Calculated properties

r2SCAN, against HSE06's band edges run on BaNiO₂ in Cmcm, Hᵢ finished: deepest defect energy level (above the VBM or below the CBM, whichever is closer) = 1.32 eV, position of the defect's donor level below E_CBM = 1.36 eV, acceptor level of interstitial hydrogen above the valence-band maximum = 1.36 eV
r²SCAN run on In₆TeO₁₂ in R3̄ finished: volumetric mass density = 7.16 g/cm3, signed distance to the hull of all other phases (positive above) = 4 meV atom⁻¹, E_coh per atom = 4.39 eV atom⁻¹
optB86b-vdW run on RaCu in R3̄m finished: volumetric mass density = 6.65 g/cm3, density of states at the Fermi level = 0.44 per eV per atom
r2SCAN+rVV10 run on CsPt2AuS4 in Cmmm finished: total magnetic moment per atom = 0.00 μ_B/atom
r2SCAN+U run on LiMoO2 in C2/m, neutral O vacancy, O-rich finished: defect formation enthalpy ΔHf = 5.01 eV
r2SCAN+rVV10 run on KAgCa₂Cl₆ in Pmc2₁ finished: formation energy = -2.27 eV atom⁻¹
optB86b-vdW run on TaTeSe₄ in Cmc2₁ finished: energy cost of exfoliation per unit area (ΔE_exf) = 20.7 meV Å⁻²
r2SCAN+rVV10 run on cubic platinum dibismuthide finished: volumetric mass density = 13.34 g/cm3, signed distance to the hull of all other phases (positive above) = 7 meV atom⁻¹, E_coh per atom = 4.01 eV atom⁻¹, density of states at the Fermi level = 0.27 per eV per atom; vs experiment: density = 13.526 g/cm³ (pyrite, 298 K)
PBEsol run on In2O3: In2O3 with 4 O added, in charge state −2, structure 77bf04 finished: E − E_start = 0.21 eV
spin-polarised PBEsol run on Os/Co3/Pt1/Cu2 at −0.8% strain finished: Φ = 4.63 eV, work of separation of the capping layer = 4.04 J m-2
RPBE run on Th₂Rh₂Pb(201) surface in P4/mbm finished: N adsorption energy (RPBE) = -0.92 eV
r2SCAN+rVV10 run on GaSbO4 in P-421m finished: cell volume per atom = 10.7 Å³ per atom
r²SCAN run on Ru₃P₂ in P3̄m1 finished: total magnetic moment per atom = 0.00 μ_B/atom
PBEsol run on Si(111) terminated with 2/3 H and 1/3 Cl finished: reaction energy for surface grafting = -0.225 eV per site
r²SCAN run on zinc metaborate in I4̄ finished: formation energy = -2.32 eV atom⁻¹
r²SCAN run on Pb₃HgF₈ in Pm3̄m finished: formation energy = -2.32 eV atom⁻¹
PBE run on LaAu(100) surface in Pnma finished: WF = 3.65 eV
r²SCAN run on LaIr2Si2 in P4/nmm finished: volumetric mass density = 10.93 g/cm3, signed distance to the hull of all other phases (positive above) = 23 meV atom⁻¹, E_coh per atom = 6.61 eV atom⁻¹, density of states at the Fermi level = 0.54 per eV per atom
r2SCAN ΔSCF with a full core hole run on H₃C–Si(O)–Si–NH₂ surface dimer under +0.72% strain finished: right-atom Si 2p BE shift = 0.51 eV
r²SCAN run on Bi₂P₄O₁₃ in C2/c finished: cell volume per atom = 13.9 Å³ per atom; vs experiment: volume = 13.81 Å³/atom (diffraction)
PBE run on CsPt₂Zn in P6₃/mmc finished: formation energy = -0.30 eV atom⁻¹
r2SCAN+rVV10 run on CaSnS₃(111̄) surface in C2/c finished: surface energy per unit area = 0.52 J m-2
r²SCAN run on MnCo₅Ge₂ in P4/mmm finished: total magnetic moment per atom = 1.29 μ_B/atom
r2SCAN+rVV10 run on LiPdTe(211) surface in F4̄3m finished: surface energy per unit area = 0.86 J m-2